* monoclinic barium lanthanum niobium oxide (Ba2LaNbO6) [No. 12]: DD-r2SCANH theoretical lowest direct bandgap 5.363 eV
* triclinic C14H14Cl2ZnN2O [No. 2]: r2SCAN+D3(BJ) theoretical lowest direct bandgap 2.103 eV
* monoclinic ordered In0.6Al0.3Ga0.1P [No. 6], (100) plane strained biaxially by -1.5%: DFT-r2SCAN theoretical lowest direct bandgap 1.472 eV
* monoclinic C8H6Te2 [No. 14], P = 2 GPa: DFT-r2SCAN theoretical lowest direct bandgap 1.850 eV
* tetragonal HgAgCuSiS4 [No. 82]: HSE12s theoretical lowest direct bandgap 1.783 eV
* monoclinic C18H10Cl2As2 [No. 14]: DFT (LDA) theoretical lowest direct bandgap 2.674 eV
* triclinic Ga2MgSSe3 [No. 1], uniaxially strained by -1% along [001]: DFT-r2SCAN theoretical lowest direct bandgap 2.623 eV
* trigonal ordered Mg0.5Zn0.5S0.875Se0.125 [No. 156], (10-10)-plane biaxial strain: +3%, cell clamped out of plane: DFT-r2SCAN theoretical lowest direct bandgap 2.275 eV
* orthorhombic CO2 [No. 60]: GW (G0W0 from HSE06) theoretical lowest direct bandgap 10.88 eV
* zircon-type VScO4 [No. 141], (110) plane strained biaxially by +3%: B1WC theoretical lowest direct bandgap 3.965 eV; vs experiment: unstrained VScO4 (I41/amd): optical gap 3.49 eV (77 K, lowest band of the luminescence excitation spectrum)
* monoclinic thallium lead bromide (Tl2PbBr4) [No. 12], uniaxially strained by -2.4% along [100]: DFT-HSE06 theoretical lowest direct bandgap 2.949 eV, strain energy per atom 0.405 meV/atom, axial stress under uniaxial loading (tensile positive) -0.124 GPa
* Rb2K2ZnP2 [R-3m], +1.2% uniaxial strain along [1-100]: RS-DDH theoretical lowest direct bandgap 2.052 eV
* B7N3P3As [Imm2], +2.4% uniaxial strain along [001], other dimensions held: DFT-HSE06 theoretical lowest direct bandgap 1.266 eV
* rhombohedral C4Cl3CoO4Pb [No. 146]: DFT (LDA) theoretical lowest direct bandgap 2.020 eV
* trigonal strontium aluminum tin oxide (SrAl2SnO6) [No. 164]: HSE06+D3 theoretical lowest direct bandgap 2.903 eV, VRH shear modulus G 58.48 GPa, E_Hill 156.4 GPa, single-crystal elastic constant C11 188.1 GPa, single-crystal elastic constant C12 111.4 GPa, single-crystal elastic constant C13 155.2 GPa
* orthorhombic SiSe2 [No. 20]: HISS theoretical lowest direct bandgap 3.083 eV